Hf2ZrNb2S10 (P3m1), Nb-site Bi (site 1 of 2), 1/6 substitution
functional: r2SCAN+D3(BJ)
density of states within about 0.4 eV of the Fermi energy: 0.336 states/eV per atom

La2Ru2GeSi (P4mm), Si-site Al, 1/4 substitution
functional: HSE06
density of states within about 0.4 eV of the Fermi energy: 0.587 states/eV per atom

Nb4InTe4Se4 (F-43m)
functional: PBEsol
density of states within about 0.4 eV of the Fermi energy: 0.618 states/eV per atom

Nd2Ru2O7 (I41/amd)
functional: r2SCAN
remark: doubtful
density of states within about 0.4 eV of the Fermi energy: 0.315 states/eV per atom
near-EF spin polarization: 88.54 %
highest spin moment of any atom: 2.655 Bohr magnetons
experiment: Nd2Ru2O7 (cubic pyrochlore, Fd-3m): ordered moment = 1.54 μB (for Nd, 0.4 K, powder neutron diffraction)

Ba3PdPt2Mn3Ga3 (Cm)
functional: r2SCAN
density of states within about 0.4 eV of the Fermi energy: 0.453 states/eV per atom
near-EF spin polarization: 14.93 %
highest spin moment of any atom: 4.050 Bohr magnetons
mixing energy relative to BaPdMnGa and BaPtMnGa in the R3m structure: -0.152 meV atom⁻¹

LaIrPtGa2 (Cmme), Pt-site Cu, 1/6 substitution
functional: HSE06
density of states within about 0.4 eV of the Fermi energy: 0.398 states/eV per atom

MgMn2Te4 (I41/amd)
functional: PBEsol
density of states within about 0.4 eV of the Fermi energy: 0.614 states/eV per atom
near-EF spin polarization: 18.94 %
highest spin moment of any atom: 3.850 Bohr magnetons

LaV6Sn6 (P6/mmm)
functional: PBEsol
density of states within about 0.4 eV of the Fermi energy: 0.686 states/eV per atom

ZrVCu2Ga4 (P4mm)
functional: BEEF-vdW
remark: doubtful: a missing or small moment may come from starting with too little spin, or none
density of states within about 0.4 eV of the Fermi energy: 0.578 states/eV per atom

RhNi4CuAl6 (Amm2)
functional: optB86b-vdW
density of states within about 0.4 eV of the Fermi energy: 0.386 states/eV per atom

D022 VPt3, Pt-site Pd (site 1 of 2), 1/24 substitution
functional: r2SCAN+rVV10
density of states within about 0.4 eV of the Fermi energy: 0.830 states/eV per atom
near-EF spin polarization: 36.10 %
total spin magnetic moment of the cell: 7.923 Bohr magnetons
highest spin moment of any atom: 1.312 Bohr magnetons

Pt5B2 (C2/c)
functional: HSE06
density of states within about 0.4 eV of the Fermi energy: 0.282 states/eV per atom

TiSi3TaC5 (P3m1), neutral Ti vacancy, calculated in a cell of 40 atoms
functional: SOGGA11
density of states within about 0.4 eV of the Fermi energy: 0.215 states/eV per atom

La2Ni4GeSb3 (P-4m2), Sb-site Si (4-fold site), 1/12 substitution
functional: PBEsol
density of states within about 0.4 eV of the Fermi energy: 0.528 states/eV per atom

Ru2CoAl3 (P4/nmm), neutral C interstitial, 24-atom cell
functional: GAM
density of states within about 0.4 eV of the Fermi energy: 0.482 states/eV per atom

TaPt3S4Se4 (P3m1)
functional: HSEsol
density of states within about 0.4 eV of the Fermi energy: 0.149 states/eV per atom